Computed values

[PET-OMat-S (machine-learned potential)] Ga3In3N4As2 [Cm]: volume = 17.5 Å3/atom
[PET-MAD-S 1.6 (machine-learned potential)] Pb2STe [P4/mmm]: volume = 31.1 Å3/atom
[CHGNet 0.3.0 (machine-learned potential)] karelianite (V2O3): volume = 10.8 Å3/atom [experiment: volume 9.88 Å³/atom (diffraction)]
[PBE] YMn12B6 [R-3m]: volume = 10.3 Å3/atom
[LDA] PdP2 [C2/c], +1% biaxial strain in the (001) plane: volume = 16.3 Å3/atom
[PET-OMAD-S (machine-learned potential)] PtTl4 [Im-3m], at a pressure of 3 GPa: volume = 26.5 Å3/atom
[PBE+U] NaCr4Mn3O12 [Im-3]: volume = 10.3 Å3/atom
[PBEsol] Cu2CoSnSe4 [Fmm2], at a pressure of 3 GPa: volume = 21.0 Å3/atom [experiment: Cu2CoSnSe4 (I-42m) at ambient pressure: volume 22.72 Å³/atom (diffraction)]
[PBE] NbNi12In3 [P4/mmm]: volume = 12.8 Å3/atom
[rev-vdW-DF2] Sn2OH2 [C2/m], -1.5% biaxial strain in the (010) plane: volume = 16.5 Å3/atom
[PBEsol] Ni4MgGe [P-6m2], at a pressure of 10 GPa: volume = 11.1 Å3/atom
[MACE-MPA-0 (machine-learned potential)] AlNbO4 [P-4m2]: volume = 10.2 Å3/atom
[PBE] BaPbSn2O6 [I-42m]: volume = 14.4 Å3/atom
[PBEsol] Ga6PAs2Sb3 [P3m1]: volume = 25.1 Å3/atom
[PBE+D3(BJ)] InSb: volume = 35.0 Å3/atom [experiment: volume 33.85 Å³/atom (diffraction)]
[GFN1-xTB (tight binding)] ordered Sn0.125Si0.375Ge0.5 [P1], Cm ordering, 42% unlike pairs: volume = 24.1 Å3/atom
[WC] NiCu [P-6m2]: volume = 10.8 Å3/atom
[r²SCAN+rVV10] In6AlN7 [C2/m]: volume = 12.0 Å3/atom
[PET-OMAD-S (machine-learned potential)] 3C-SiC [F-43m], -1.5% biaxial strain in the (111) plane: volume = 10.1 Å3/atom [experiment: unstrained SiC (F-43m): volume 10.35 Å³/atom (diffraction)]
[PBEsol] tetragonal CsO2 [I4/mmm], at 2 GPa: volume = 20.6 Å3/atom [experiment: CsO2 (I4/mmm) at ambient pressure: volume 24.55 Å³/atom (diffraction)]
[vdW-DF-cx] ordered Hf0.5Ti0.5O2 [I-4m2], at a pressure of 20 GPa: volume = 11.5 Å3/atom
[PBE] SnGe2Se3 [P-3m1], (0001)-plane biaxial strain: +1%: volume = 24.6 Å3/atom
[EAM (force field)] PtAg [P6_3/mmc]: volume = 15.4 Å3/atom
[SevenNet-l3i5 (machine-learned potential)] Ga2BC2 [I4/mmm]: volume = 10.8 Å3/atom